Computed values

Compound; Space group; System; Functional; Remark; Result; experiment
S2 W1; -; free-standing 2D crystal, in-plane uniaxial ε = -0.75%, ⊥ shortest lattice translation; MACE-MPA-0 (machine-learned potential); -; "energy relative to the unstrained cell 0.412 meV/atom; uniaxial stress, positive in tension -0.582 N/m"; -
zincblende AlP; F-43m, cubic; -; DFT-PBE; -; static dielectric constant 10.3; static permittivity = 9.8 (compilation)
O6 Pb1 Sc2 Zr1; P21/c, monoclinic; -; MACE-MPA-0 (machine-learned potential); -; bulk modulus 83 GPa; -
Al3 Zr1; I4/mmm, tetragonal; using the TiAl3 cell parameters; DFT (LDA); -; lowest optical phonon at the zone centre (negative if imaginary) 167.9 cm⁻¹; -
Bi2Sb2Se3Te3; R3m; +1% uniaxial strain along [11-20]; PBE+D3(BJ); -; "lattice constant c 58.03 Å; density 7.124 g/cm³; mean distance to the nearest neighbour 2.981 Å; shortest distance from Sb to its first shell of neighbours 2.980 Å; longest distance from Sb to its first shell of neighbours 3.023 Å; mean transverse strain -0.333 %"; -
Ru3 Ta1; Pm-3m, cubic; uniaxial [110] strain of +1.5%, laterally clamped; PET-OMat-S (machine-learned potential); -; "energy relative to the unstrained cell 4.147 meV/atom; uniaxial stress, positive in tension 5.852 GPa"; -
Au1 Br6 In1 Rb2; Fm-3m, cubic; -; SCAN; doubtful: it includes the strain energy of another functional's geometry; formation energy -1.27 eV/atom; -
Ga2 In2 S1 Se3; P3m1, trigonal; -; DFT (LDA); -; theoretical smallest direct gap 0.311 eV; -